{"compound": "Nb2ZrTiS4Se4", "space_group": "C2/m", "method": "rVV10", "volume [Å³ per atom]": 22.1}
{"compound": "TaNbNi", "space_group": "Cmmm, No. 65", "method": "r²SCAN", "volume [Å³ per atom]": 15.4}
{"compound": "Cd3ZnS2Te2", "space_group": "P3m1", "system": "at 6 GPa", "method": "HSE", "volume [Å³ per atom]": 26.0}
{"compound": "HgTlAlSeTe3", "space_group": "P1, No. 1", "method": "mBEEF", "volume [Å³ per atom]": 33.7}
{"compound": "KErTe2", "space_group": "R-3m, No. 166", "method": "MACE-MPA-0 (machine-learned potential)", "volume [Å³ per atom]": 35.5, "measured": "volume = 34.06 Å³/atom (diffraction)"}
{"compound": "SrYPt2Ga2", "space_group": "P-3m1, No. 164", "method": "GGA-PBEsol", "volume [Å³ per atom]": 21.4}
{"compound": "Mo2GaC MAX phase", "space_group": "P63/mmc", "system": "-2% uniaxial strain along [1-100]", "method": "PET-OMat-S (machine-learned potential)", "volume [Å³ per atom]": 13.3}
{"compound": "Ni2AuGa", "space_group": "P4/mmm, No. 123", "method": "GGA-PBEsol", "volume [Å³ per atom]": 12.8}
{"compound": "K3Ag3Sb2", "space_group": "R-3m, No. 166", "method": "r²SCAN", "volume [Å³ per atom]": 31.1}
{"compound": "Al4AsSb3", "space_group": "Pmm2, No. 25", "method": "PET-MAD-S 1.6 (machine-learned potential)", "volume [Å³ per atom]": 27.8}
{"compound": "chalcopyrite ZnGeP2", "space_group": "I-42d", "method": "DFT-LDA", "volume [Å³ per atom]": 19.2, "measured": "volume = 20.05 Å³/atom (diffraction)"}
{"compound": "SrMg2Ag3", "space_group": "P6/mmm", "method": "r²SCAN", "volume [Å³ per atom]": 22.8}
{"compound": "CsPbBr3", "space_group": "Cmcm, No. 63", "method": "PET-MAD-S 1.6 (machine-learned potential)", "volume [Å³ per atom]": 38.9, "measured": "CsPbBr3 (Pnma): volume = 39.66 Å³/atom (293 K, diffraction)"}
{"compound": "BaSrF2", "space_group": "R-3m, No. 166", "system": "biaxial ε∥ = +3%, (0001) plane", "method": "r²SCAN", "volume [Å³ per atom]": 29.5}
{"compound": "ScGaN2", "space_group": "Pmm2, No. 25", "method": "PET-OMat-S (machine-learned potential)", "volume [Å³ per atom]": 10.7}
{"compound": "Mg2Sc6BO", "space_group": "Fm-3m, No. 225", "method": "WC", "volume [Å³ per atom]": 19.2}
{"compound": "Ba4SnSiO8", "space_group": "Pm, No. 6", "method": "HSE", "volume [Å³ per atom]": 18.8}
{"compound": "In2GaP3", "space_group": "P3m1", "system": "-0.75% biaxial strain in the (0001) plane", "method": "vdW-DF2", "volume [Å³ per atom]": 26.2}
{"compound": "FrRbCu2Te2", "space_group": "C2/m", "method": "PET-MAD-S 1.6 (machine-learned potential)", "volume [Å³ per atom]": 32.7}
{"compound": "CaPdAg", "space_group": "Imma, No. 74", "method": "optB88-vdW", "volume [Å³ per atom]": 20.6}
{"compound": "InGaAlSb3", "space_group": "Imm2, No. 44", "method": "PET-OMAD-S+D3(BJ) (machine-learned potential)", "volume [Å³ per atom]": 29.6}
{"compound": "GaCl2Br", "space_group": "C2/m, No. 12", "system": "external pressure of 4.5 GPa", "method": "HSE06+D3", "volume [Å³ per atom]": 24.7}
{"compound": "HfTaZn", "space_group": "Ima2, No. 46", "method": "r2SCAN+D3(BJ)-ATM+SOC", "volume [Å³ per atom]": 17.6}
{"compound": "Ca2Cu2Sn", "space_group": "Cmmm, No. 65", "method": "HSE", "volume [Å³ per atom]": 22.9}
{"compound": "MoAlB MAB phase", "space_group": "Cmcm", "method": "HSE", "volume [Å³ per atom]": 11.4, "measured": "volume = 11.61 Å³/atom (diffraction)"}
{"compound": "Ag2PbSnS2Se2", "space_group": "C2, No. 5", "method": "PET-MAD-S 1.6 (machine-learned potential)", "volume [Å³ per atom]": 26.1}
{"compound": "CdO", "space_group": "P3m1, No. 156", "method": "vdW-DF-cx", "volume [Å³ per atom]": 16.1, "measured": "CdO (Fm-3m): volume = 12.94 Å³/atom (diffraction)"}
{"compound": "Bi2Se2Te", "space_group": "Immm, No. 71", "method": "PBEsol+D3(BJ)", "volume [Å³ per atom]": 30.0, "measured": "Bi2Se2Te (R-3m): volume = 29.43 Å³/atom (diffraction)"}
{"compound": "ZrPtAl", "space_group": "P-62m, No. 189", "method": "GGA-PBEsol", "volume [Å³ per atom]": 17.5}
{"compound": "Co2HfSi2", "space_group": "I4/mmm, No. 139", "system": "biaxial ε∥ = -2%, (110) plane", "method": "HSE", "volume [Å³ per atom]": 12.6}
{"compound": "In5Al2As4P3", "space_group": "R3m, No. 160", "method": "PET-MAD-S 1.6 (machine-learned potential)", "volume [Å³ per atom]": 25.6}
{"compound": "Sr2SeH2", "space_group": "I4/mmm, No. 139", "method": "optB88-vdW", "volume [Å³ per atom]": 20.4}